Computed values

| Crystal | Symmetry | System | lab value | Theory | Remark | Result |
|---|---|---|---|---|---|---|
| LaCrH6 | R-3m | - | - | RPA@r2SCAN | not the ground state | ΔH_f -0.19 eV atom⁻¹ |
| Ba2SrZr3O9 | Pm | lattice fixed to that of Ba2SrTi3O9 | - | PBEsol | - | theoretical E_g 3.42 eV |
| VAu5As | P4/mmm | lattice fixed to that of VPd5As | - | PBEsol | - | magnetic moment per atom 0.34 Bohr magnetons per atom |
| Mo2S2SeTe | - | 2D form | - | LDA | doubtful | hole effective mass (harmonic mean over directions) 0.726 mₑ |
| TiNb2Si2 | P4/mbm | ε_biax = -2.25% in the (001) plane | - | SCAN+rVV10 | - | N(E) within ~0.2 eV of E_F 0.258 states/eV per atom |
| YbFeIn2 | Cmcm | - | - | r²SCAN | doubtful | N(E) within ~0.2 eV of E_F 1.854 states/eV per atom; spin polarization near the Fermi level -65.99 % |
| K2Li2CuPdS4 | Cm | - | - | r2SCAN+D3(BJ) | - | N(E) within ~0.2 eV of E_F 0.251 states/eV per atom |
| tetragonal CHN | I4mm | at 1 GPa | - | HSE06+BSE | - | electron–hole binding energy of the lowest direct excitonic state 4.111 eV; lowest optically allowed excitonic transition energy 5.327 eV; refractive index at 589 nm including excitonic effects 1.662 |
| C2H6P10S2 | P-1 | - | - | HSE06+D3(BJ) | - | volume per atom 14.1 Å^3/atom |
| La2Co3Ga | R-3m | - | - | r²SCAN | - | ΔH_f -0.07 eV atom⁻¹ |
| B-tantalum pentoxide | C2/c | ε_biax = -1% in the (100) plane | unstrained Ta2O5 (Pmmm): volume 12.73 Å³/atom (diffraction) | HSE06 | - | volume per atom 11.8 Å^3/atom |
| K3LuH2F4 | C2/m | - | - | r2SCAN+rVV10 | - | ΔH_f -2.53 eV atom⁻¹ |